According to HSE06 hybrid DFT, rhombohedral CsCl2F in R3m has a calculated min. direct gap of 4.58 eV.
According to HSE06 hybrid DFT, orthorhombic MgZnS2 in Pna2_1 has a calculated min. direct gap of 4.08 eV.
According to r2SCANh, CaZn7Ta8O28 in C2 has a calculated min. direct gap of 4.92 eV, a calculated electronic band gap Eg with SOC included of 4.91 eV, a crystallographic density Dx of 6.81 g/cc and an energy above the lowest-energy combination of other phases of 104 meV atom⁻¹.
At the HSE06+D3 level, monoclinic Ba2Bi2O5 in P2_1/c shows a calculated min. direct gap of 2.98 eV, a calculated electronic band gap Eg with SOC included of 2.77 eV, a crystallographic density Dx of 8.00 g/cc and an energy above the lowest-energy combination of other phases of -36 meV atom⁻¹.
According to HSE06 hybrid DFT, monoclinic Sr5Si2N6 in C2/c has a calculated min. direct gap of 2.64 eV and a calculated electronic band gap Eg with SOC included of 2.48 eV.
According to HSE06 hybrid DFT, tetragonal AgCuI2 in I-42d has a calculated min. direct gap of 2.40 eV and a calculated electronic band gap Eg with SOC included of 2.17 eV.
At the HSE06 hybrid DFT level, monoclinic Ga2S3 in Cc shows a calculated min. direct gap of 2.95 eV. Measurements on it find a band gap of 3.4 eV.
At the HSE06 hybrid DFT level, orthorhombic HfSnS3 in Pnma shows a calculated min. direct gap of 1.67 eV and a calculated electronic band gap Eg with SOC included of 1.67 eV.
According to HSE06 hybrid DFT, monoclinic CuAlTeS in Cc has a calculated min. direct gap of 2.51 eV, a crystallographic density Dx of 4.56 g/cc and an energy above the lowest-energy combination of other phases of 43 meV atom⁻¹.
According to HSE06 hybrid DFT, In3GaP4 in P-43m has a calculated min. direct gap of 1.58 eV, a calculated electronic band gap Eg with SOC included of 1.55 eV, a crystallographic density Dx of 4.60 g/cc and an energy above the lowest-energy combination of other phases of 19 meV atom⁻¹. When In0.75Ga0.25P (P63mc) is measured, the band gap is 1.6 eV (nanostructure, 10 K, photoluminescence assigned to band-to-band emission).
According to HSE06 hybrid DFT, monoclinic TlHgSe in P2_1/c has a calculated min. direct gap of 1.38 eV and a calculated electronic band gap Eg with SOC included of 1.14 eV.
At the HSE06 hybrid DFT level, Ba2SrTeO6 in R-3 shows a calculated min. direct gap of 5.54 eV, a calculated electronic band gap Eg with SOC included of 5.38 eV, a crystallographic density Dx of 6.15 g/cc and an energy above the lowest-energy combination of other phases of -42 meV atom⁻¹.
According to HSE06 hybrid DFT, monoclinic Y5Ir2O12 in C2/m has a calculated min. direct gap of 0.74 eV.
At the HSE06 hybrid DFT level, hexagonal Gd3CdAlS7 in P6_3 shows a calculated min. direct gap of 3.31 eV.
At the HSE06 hybrid DFT level, half-Heusler YNiBi in F-43m shows a calculated min. direct gap of 1.30 eV and a calculated electronic band gap Eg with SOC included of 0.17 eV.
According to HSE06 hybrid DFT, monoclinic Y3BiS6 in P2_1/m has a calculated min. direct gap of 2.09 eV and a calculated electronic band gap Eg with SOC included of 1.76 eV.